DFT results

Within DFT (PBE), HfSSe [#156] (uniaxial strain ε = -1.5% along [1-100]) is found to have a calculated direct gap E_g,dir of 1.407 eV.

Hf2PbSrO6 [#25] was studied in PBE0@PBE, where its calculated direct gap E_g,dir equals 5.612 eV.

Within GLLB-SC, a 2D slab of ordered As2S1.5Se1.5 (both in-plane lattice constants changed by -1%) is found to have a calculated direct gap E_g,dir of 1.849 eV.

ordered In0.5Ga0.5S [#187] was studied in HSE06@PBE, where its calculated direct gap E_g,dir equals 1.776 eV.

Experiment gives SiC (3C, F-43m) at ambient pressure a smallest direct gap of 6.0 eV (298 K). Within PBE0@PBE, 4H-SiC [P63mc] (at 5 GPa) is found to have a calculated direct gap E_g,dir of 5.083 eV.

ScRhLi2O4 [#164] (at the lattice parameters of Li2RhAlO4) was studied in hybrid DFT (HSE06), where its calculated direct gap E_g,dir equals 3.297 eV.

ordered Ti0.5Hf0.5O2 [#65] ((001) in-plane biaxial strain of -0.8%) was studied in GLLB-SC, where its calculated direct gap E_g,dir equals 4.420 eV.

When unstrained SnO2 (rutile, P42/mnm) is measured, the band gap is 3.8 eV (powder, UV-vis-NIR diffuse reflectance). Within hybrid DFT (HSE06), SnO2 [#14] (at the lattice parameters of ZrO2) is found to have a calculated direct gap E_g,dir of 2.388 eV.

In the lab, unstrained CdS (zincblende, F-43m) shows a band gap of 2.4 eV (300 K, direct). zinc-blende CdS [#216] ((110) in-plane biaxial strain of +0.75%) was studied in PBE0, where its calculated direct gap E_g,dir equals 2.553 eV.

Within PBE0, YYbAl2O6 [P-3m1] (remark: 4f levels left out) is found to have a calculated direct gap E_g,dir of 6.505 eV.

ScZnAlO4 [R3m] was studied in TPSS, where its calculated direct gap E_g,dir equals 3.401 eV.

As measured, unstrained TiO2 (anatase, I41/amd) has a smallest direct gap of 3.5 eV. TiO2 [P3121] (+0.5% uniaxial strain along [11-20]) was studied in PBE0, where its calculated direct gap E_g,dir equals 5.923 eV.

In experiments on unstrained CsCl (Pm-3m), the band gap is 8.3 eV. alpha-CsCl [#221] ((001) in-plane biaxial strain of +1.5%) was studied in DFT (LDA), where its calculated direct gap E_g,dir equals 4.929 eV.

In experiments on unstrained HfO2 (phase not stated), the smallest direct gap is 5.9 eV. HfO2 [Pca21] (+2.4% biaxial strain in the (001) plane) was studied in PBE0@PBE, where its calculated direct gap E_g,dir equals 7.296 eV.

Within DFT (PBEsol), PbBrI [#156] ((0001) in-plane biaxial strain of -0.8%) is found to have a calculated direct gap E_g,dir of 2.290 eV.

Bi2OSeCl2 [#115] (at the lattice parameters of Bi2OSCl2) was studied in PBE0@PBE, where its calculated direct gap E_g,dir equals 3.041 eV.

Within hybrid DFT (HSE06), Al2GaAs3 [#156] is found to have a calculated direct gap E_g,dir of 1.805 eV.

Zr3Ge3N8 [C2] (+1% biaxial strain in the (100) plane, other dimensions held) was studied in DFT (r2SCAN), where its calculated direct gap E_g,dir equals 2.020 eV.

As measured, GaSb (F-43m) has a band gap of 0.67 eV (zincblende, 300 K). Within hybrid DFT (HSE06), zinc-blende GaSb is found to have a calculated direct gap E_g,dir of 0.721 eV.

tetragonal ZrOS was studied in HSE06+D3(BJ), where its calculated direct gap E_g,dir equals 1.627 eV.

HfBa2O4 [#139] was studied in HSE06@PBE, where its calculated direct gap E_g,dir equals 5.174 eV.

When unstrained TiSrO3 (Pm-3m) is measured, the smallest direct gap is 3.85 eV (spectroscopic ellipsometry at room temperature). Within GW (G0W0@PBE), cubic TiSrO3 [#221] ((001) in-plane biaxial strain of -1.5%) is found to have a calculated direct gap E_g,dir of 3.626 eV.

Within hybrid DFT (HSE06), ordered AlP0.5Sb0.5 [#160] (4 GPa) is found to have a calculated direct gap E_g,dir of 1.259 eV.

Within DFT (LDA), Sc2AlGaO6 [R3] (+3.6% biaxial strain in the (0001) plane, other dimensions held) is found to have a calculated direct gap E_g,dir of 3.417 eV.

LiSbSe2 [#156] was studied in DFT (r2SCAN), where its calculated direct gap E_g,dir equals 0.703 eV.

Na6AsPSe8 [#81] ((001) in-plane biaxial strain of +0.75%) was studied in HSE06@PBE, where its calculated direct gap E_g,dir equals 1.523 eV.

In the lab, ZrO2 (tetragonal, P42/nmc) shows a smallest direct gap of 5.87 eV (film, nanostructure, 5 nm layers in Al2O3 nanolaminate, Al2O3 absorption subtracted, optical transmission and reflection). t-ZrO2 was studied in DFT (PBE), where its calculated direct gap E_g,dir equals 4.165 eV.

Experimentally, BaSrTi2O6 (alloy, Pm-3m) has a smallest direct gap of 3.96 eV (film, optical transmittance). Within AM05, BaSrTi2O6 [P4/mmm] (at 6 GPa) is found to have a calculated direct gap E_g,dir of 2.083 eV.

As measured, In0.5Ga0.5N (alloy, wurtzite, P63mc) has a band gap of 1.75 eV (film, 295 K, optical absorption). Within DFT (PBE), ordered In0.5Ga0.5N [#26] (+1.5% [010] uniaxial strain, lateral dimensions fixed) is found to have a calculated direct gap E_g,dir of 0.488 eV.

Within HSE06@PBE, Cs3LuF3Br3 [R3m] (at 1 GPa) is found to have a calculated direct gap E_g,dir of 5.451 eV.

A sheet of In2GaSe3 was studied in DFT (PBE), where its calculated direct gap E_g,dir equals 1.846 eV.

SnF2 [#136] was studied in DFT (PBEsol), where its calculated direct gap E_g,dir equals 2.621 eV.